Calculated properties

tetragonal AlNTa (space group #129) | PET-MAD-S 1.6 (machine-learned potential) | lowest zone-center optical phonon frequency (negative if imaginary): 81.21 cm-1
monoclinic CO4Si (space group #5) | MACE-MPA-0+D3(BJ) (machine-learned potential) | lowest zone-center optical phonon frequency (negative if imaginary): -90.66 cm-1
rhombohedral Ga5N6Sc (space group #146) | MACE-MPA-0 (machine-learned potential) | lowest zone-center optical phonon frequency (negative if imaginary): 134.3 cm-1
α-Ga2O3, under biaxial strain of +2.4% in the (0001) plane | r2SCAN | lowest zone-center optical phonon frequency (negative if imaginary): 149.8 cm-1 | average high-frequency dielectric constant: 4.143 | long-wavelength index of refraction (isotropic average): 2.035 | refractive index difference ne − no: -0.059 [lab value: Ga2O3 (R-3c): refractive index = 2.01 (film, 269 nm, at 633 nm, spectroscopic ellipsometry); unstrained Ga2O3 (α, corundum, R-3c): electronic permittivity = 3.69]
orthorhombic As2Sc2Se2Zr (space group #47) | PET-OMat-S (machine-learned potential) | lowest zone-center optical phonon frequency (negative if imaginary): 30.66 cm-1
PdTe2 (space group P-3m1), at 8 GPa | TPSS | lowest zone-center optical phonon frequency (negative if imaginary): 93.75 cm-1
tetragonal PdS (space group #131), in the PtS lattice | PBE | lowest zone-center optical phonon frequency (negative if imaginary): 108.7 cm-1
high quartz (O2Si), under biaxial strain of -3% in the (10-10) plane | Vashishta (force field) | lowest zone-center optical phonon frequency (negative if imaginary): -125.0 cm-1
LiNbO3-type MgO3Si | r2SCAN | lowest zone-center optical phonon frequency (negative if imaginary): 283.0 cm-1
tetragonal CaN2 (space group #139) | PBEsol | lowest zone-center optical phonon frequency (negative if imaginary): 275.5 cm-1
orthorhombic B2InN2P (space group #44) | PET-OMAD-S (machine-learned potential) | lowest zone-center optical phonon frequency (negative if imaginary): 40.76 cm-1
orthorhombic SnYZn (space group #46) | SevenNet-0 (machine-learned potential) (remark: doubtful: it relaxed to a cell whose proportions differ from the given one's by over 8%) | lowest zone-center optical phonon frequency (negative if imaginary): 35.33 cm-1
cubic AgZr3 (space group #221), under biaxial strain of -1.5% in the (001) plane | EAM (force field) | lowest zone-center optical phonon frequency (negative if imaginary): 116.5 cm-1
orthorhombic AlInSb2 (space group #31) | SevenNet-l3i5 (machine-learned potential) | lowest zone-center optical phonon frequency (negative if imaginary): 30.42 cm-1
tetragonal As2In3P (space group #119), under biaxial strain of -1.5% in the (001) plane | PBEsol | lowest zone-center optical phonon frequency (negative if imaginary): 47.51 cm-1
tetragonal BaS2 (space group #139) | PBE | lowest zone-center optical phonon frequency (negative if imaginary): 81.97 cm-1
rhombohedral Cl4CsLa (space group #166) | SevenNet-l3i5 (machine-learned potential) | lowest zone-center optical phonon frequency (negative if imaginary): 38.80 cm-1
rhombohedral Mg3O5Zn2 (space group #166) | SevenNet-l3i5+D3(BJ) (machine-learned potential) | lowest zone-center optical phonon frequency (negative if imaginary): 97.64 cm-1
tetragonal CsO2, 6 GPa | PBEsol | lowest zone-center optical phonon frequency (negative if imaginary): 194.7 cm-1
hexagonal CW (space group #186) | PET-OMat-S (machine-learned potential) | lowest zone-center optical phonon frequency (negative if imaginary): 17.67 cm-1
rhombohedral BMg2O6V (space group #146) | PBEsol | lowest zone-center optical phonon frequency (negative if imaginary): 210.4 cm-1
orthorhombic HgSeTeZn (space group #25), under biaxial strain of +0.5% in the (100) plane | PBE | lowest zone-center optical phonon frequency (negative if imaginary): 33.72 cm-1
1T-PtSe2 (space group P-3m1), +1.2% biaxial strain in the (0001) plane | vdW-DF-C09 | lowest zone-center optical phonon frequency (negative if imaginary): 161.4 cm-1
trigonal Al3GaIn2N6 (space group #156), 2.5 GPa | PBE | lowest zone-center optical phonon frequency (negative if imaginary): 56.52 cm-1
hexagonal O6PbPt2Sr (space group #187) | PBEsol | lowest zone-center optical phonon frequency (negative if imaginary): -68.26 cm-1
rhombohedral Co2Fe2Pt (space group #160) | EAM (force field) | lowest zone-center optical phonon frequency (negative if imaginary): 51.88 cm-1
hexagonal NaNbS2 (space group #194), ε_biax = -3.6% in the (10-10) plane, all other strains zero | PBE | lowest zone-center optical phonon frequency (negative if imaginary): 63.44 cm-1
TiSi (space group Cmmm), -2% uniaxial strain along [001] | PBEsol | lowest zone-center optical phonon frequency (negative if imaginary): 159.2 cm-1
hexagonal La2SSe2 (space group #187), under biaxial strain of +2.4% in the (10-10) plane | PET-MAD-S 1.6+D3(BJ) (machine-learned potential) | lowest zone-center optical phonon frequency (negative if imaginary): -79.18 cm-1
tetragonal PbSb2Te4 (space group #119) | SevenNet-0 (machine-learned potential) | lowest zone-center optical phonon frequency (negative if imaginary): -89.79 cm-1
orthorhombic GeO4Sn (space group #65), -0.8% uniaxial deformation along [100] | PBE | lowest zone-center optical phonon frequency (negative if imaginary): 117.0 cm-1
trigonal HgS6Zn5 (space group #156) | MACE-MPA-0+D3(BJ) (machine-learned potential) | lowest zone-center optical phonon frequency (negative if imaginary): 26.76 cm-1